compound, symmetry, case, functional, remark, highest optical phonon frequency at Γ [cm-1], experiment
SrAg₂PbS₄, "I-42m, #121", -1.5% uniaxial deformation along [100], PET-MAD-S 1.6 (machine-learned potential), without LO-TO splitting, 325, -
Be₂Zn₃S₂Se₃, "R3m, #160", -, PET-OMAD-S (machine-learned potential), without LO-TO splitting, 582, -
ordered Zn₀.₂₅Hg₀.₇₅S, "R3m, #160", -, DFT-LDA, without LO-TO splitting, 330, -
Cs₂CaCl₄, "I4/mmm, #139", -, r²SCAN+D4, without LO-TO splitting, 289, -
CoSi, "Pnma, #62", "biaxial ε_∥ = +1.2%, (001) plane", GFN1-xTB (tight binding), doubtful: it relaxed to a cell whose proportions differ from the given one's by over 8%; without LO-TO splitting, 404, "unstrained CoSi (P213): highest zone-centre phonon 420 cm⁻¹ (single crystal, infrared reflectivity)"
NbVAl₆, "P4/mmm, #123", -, GGA-PBEsol, without LO-TO splitting, 375, -
D022 TaNi3, I4/mmm, +1.2% biaxial strain in the (100) plane, r²SCAN, without LO-TO splitting, 253, -
VRuCoSi₃, "R3m, #160", at 6 GPa, r²SCAN, without LO-TO splitting, 400, -
TaPt, "Cmcm, #63", "biaxial ε_∥ = -1.5%, (010) plane", HSE, without LO-TO splitting, 202, -
MgTlO₆Br, "P312, #149", using the MgTlO₆I cell parameters, r²SCAN, without LO-TO splitting, 598, -
Rh₄Bi₄Se₃S, "R3, #146", -0.8% uniaxial deformation along [11-20], PET-OMAD-S (machine-learned potential), without LO-TO splitting, 286, -
Ba₂Fe₂OS₂F₂, "I4/mmm, #139", -, GGA-PBEsol, without LO-TO splitting, 452, -
Tl₂HSI, "P4mm, #99", -, r²SCAN, without LO-TO splitting, 2653, -
CdI2-type HfSe₂, -, [1-100]–[0001] shear strain: +3%, DFT-LDA, without LO-TO splitting, 221, -
Mg₂SnSiN₄, "I-42m, #121", at 20 GPa, GGA-PBEsol, without LO-TO splitting, 890, -
Bi₂ScAlO₆, "R3, #146", "biaxial ε_∥ = -0.75%, (0001) plane", GGA-PBEsol, without LO-TO splitting, 704, -
Heusler MnCo2Sb, Fm-3m, -, optB86b-vdW, without LO-TO splitting, 232, -
Sn₃ZnSe₄, "Amm2, #38", -, PET-OMat-S (machine-learned potential), without LO-TO splitting, 174, -
BBr₃, "P6₃/m, #176", at 4 GPa, rVV10, without LO-TO splitting, 765, -
LiSr₂AuO₄, "P4/mmm, #123", -, HSE03+SOC, without LO-TO splitting, 648, -
ZrPt₃B, "Pm-3m, #221", -, GAM, without LO-TO splitting, 536, -
pyrochlore Lu₂V₂O₇, "Fd-3m, #227", +2.4% uniaxial deformation along [110], GGA-PBEsol, without LO-TO splitting, 659, -
Au₃BiTe₄, "C2/m, #12", using the Ag₃BiTe₄ cell parameters, GGA-PBEsol, without LO-TO splitting, 162, -
Mg₅Co, "P4/mmm, #123", -, EAM (force field), doubtful: it relaxed to a cell whose proportions differ from the given one's by over 8%; without LO-TO splitting, 274, -
gamma''-NbNi3, I4/mmm, +1% uniaxial strain along [001], r²SCAN, without LO-TO splitting, 244, -
TaAl₃, "P4/mmm, #123", -, PET-OMAD-S (machine-learned potential), without LO-TO splitting, 326, -
ZrPdNiSi2, I-4m2, -, HISS, without LO-TO splitting, 522, -
CsHO, Cmc21, -1.5% biaxial strain in the (001) plane, HSE, without LO-TO splitting, 3730, -
GaAl₅P₅As, "Cm, #8", "biaxial ε_∥ = -1%, (001) plane", GGA-PBEsol, without LO-TO splitting, 445, -
ilmenite-type LiNbO₃, "R-3, #148", "biaxial ε_∥ = -1%, (11-20) plane", r²SCAN, without LO-TO splitting, 791, "unstrained LiNbO3 (R-3): highest zone-centre phonon 738 cm⁻¹ (powder, Raman scattering)"
MgPtCuPb, F-43m, -, optPBE-vdW, without LO-TO splitting, 196, -
Pt₆In₂N, "Fm-3m, #225", -, GGA-PBEsol, without LO-TO splitting, 396, -